crystal, symmetry, functional, remark, calculated bandgap energy [eV], experimental value
CaNi2(AsO4)2, R-3, HSE06, -, 4.78, -
RbAgNiF₆, "P312, #149", HSE06, -, 2.04, -
CdAs₂, "I4₁22, #98", HSE06, -, 0.93, band gap 1.0 eV (298 K)
TbPdGe, "Imm2, #44", r²SCAN, 4f levels left out, 0.00, -
FeRu3Ir4, C2/m, HSE06, -, 0.00, -
PbUO4, Pbcm, HSE06, -, 3.14, -
CuCo4GaS8, F-43m, HSE06, -, 1.60, -
NaLiF₂, "R3̄m, #166", r²SCAN, -, 8.24, -
Sr₂Cu₁₆Zn, "R3m, #160", r²SCAN, -, 0.00, -
SrAgAl, "P2₁/c, #14", r²SCAN, -, 0.00, -
Ag₂Au₅Ga, "Pbam, #55", HSE06, -, 0.00, -
KAs, "P2₁2₁2₁, #19", HSE06, -, 1.37, -
RbTmCl4, C2/c, r2SCAN+rVV10, 4f levels left out, 5.32, -
C₁₀H₁₂Nd₂O₁₄, "P1̄, #2", HSE06, 4f levels left out, 5.48, -
C₁₁H₁₁ClN₂O₆S, "P1̄, #2", HSE06, -, 4.24, -
Cs₂PdBr₃Cl, "Amm2, #38", HSE06, -, 2.86, -
K2NiIO6, C2/m, HSE06, -, 2.76, -
Ta4Co5Sb5, I-4, HSE06, -, 1.52, -
Dy₂Ru₂O₇, "Fd3̄m, #227", HSE06, 4f levels left out, 1.57, -
PbCdI₂Br₂, "C2/m, #12", HSE06, -, 3.35, -
SrGaGeH, "P3m1, #156", HSE06, -, 1.04, -
Na₃PrY₂Te₆, "C2/m, #12", HSE06, 4f levels left out, 1.79, -
C₁₈H₈BrClF₂O₃, "P1̄, #2", HSE06, -, 2.89, -
MgZn2-type ZrOs₂, -, HSE06, -, 0.00, "band gap 0 eV (a metal, no gap)"
NaGaH₃, "P2₁/c, #14", r²SCAN, -, 3.90, -
RbMnAsO, "Pmc2₁, #26", HSE06, -, 0.64, -
Li₂SrTa₂O₇, "Cmcm, #63", HSE06, -, 3.86, "optical gap 3.9 eV (roughly, at an unstated temperature, by diffuse reflectance, on a powder)"
NaPrS₂, "R3̄m, #166", HSE06, 4f levels left out, 3.04, -
CrP2O7, C2, HSE06, -, 1.51, -
PrICl₂, "P2₁/m, #11", r2SCAN+rVV10, 4f levels left out, 3.37, -
RbK₂CrO₄, "Fmm2, #42", r2SCAN+U, -, 0.70, -
Na₄LiV₃O₈, "C2/m, #12", r2SCAN+U, -, 0.83, -